First-principles data

Al5Ni2Co2Ru [#38] by SOGGA -> net magnetic moment μ 0.03 μB/atom
Fe2Co2Ni [I4mm], (100) surface, 7.4 Å film by HSEsol (remark: doubtful: the run may have ended in a false, metastable or unconverged electronic or spin state) -> net magnetic moment μ 2.15 μB/atom
Mn5Ge [#65], (100) surface, 3.7-Å-thick slab by r2SCAN -> net magnetic moment μ 2.95 μB/atom
CuUAs2 [#129] by r2SCAN -> net magnetic moment μ 0.58 μB/atom [observed: saturation moment per atom 0.3175 μB (single crystal, magnetisation)]
CuAgCo2 [#139], (100) surface, 3.6-Å-thick slab by PBEsol -> net magnetic moment μ 0.94 μB/atom
Cu4ZnCdO8 [F-43m] by MN15-L -> net magnetic moment μ 0.57 μB/atom
copper(II) hexafluorozirconate [#12], (100) surface, 8.6-Å-thick slab by PBEsol -> net magnetic moment μ 0.12 μB/atom
RuKOCl4 [#12] by OFR2 -> net magnetic moment μ 0.14 μB/atom
Cu3Ni [#187], (11-20) surface, 5.0-Å-thick slab by PBEsol -> net magnetic moment μ 0.10 μB/atom
Pd6MnV2 [#12], (001) surface, 7.7-Å-thick slab by PBEsol (remark: doubtful) -> net magnetic moment μ 0.17 μB/atom
TiNaCs2Cl6 [#225], (110) surface, 7.3-Å-thick slab by PBEsol -> net magnetic moment μ 0.10 μB/atom
Co2Cu5 [R-3m], (11-20) surface, 3.7 Å film by r2SCAN -> net magnetic moment μ 0.55 μB/atom